First-principles data

Formula & Symmetry & System & expt. & Functional & Lowest direct QP gap from one-shot GW starting from HSE06 [eV] & Minimum direct gap minus fundamental gap (G0W0 on HSE06) [eV] \\
\hline
BrF3K2Pd & Amm2, No. 38 & - & - & G0W0@HSE06 & 4.75 & 0.01 \\
AuCs2Sb & Cmcm, No. 63 & start: HSE06 & - & G0W0@HSE06 & 2.29 & 0.06 \\
IrLiSnZr & F-43m, No. 216 & start: HSE06 & - & G0W0@HSE06 & 2.53 & 0.48 \\
Li6O5 & P31m, No. 157 & - & - & G0W0@HSE06 & 7.15 & 0.28 \\
CuLuSe2 & P21/c, No. 14 & start: HSE06 & - & G0W0@HSE06 & 2.04 & 0.00 \\
AsCdCs & P63/mmc, No. 194 & start: HSE06 & - & G0W0@HSE06 & 0.68 & 0.00 \\
Ba3Bi2O6 & I4/mmm & - & - & G0W0@HSE06 & 2.30 & 0.63 \\
LiGaS2 & Pna21 & start: HSE06 & band gap = 3.93 eV (300 K, optical absorption) & G0W0@HSE06 & 5.11 & 0.00 \\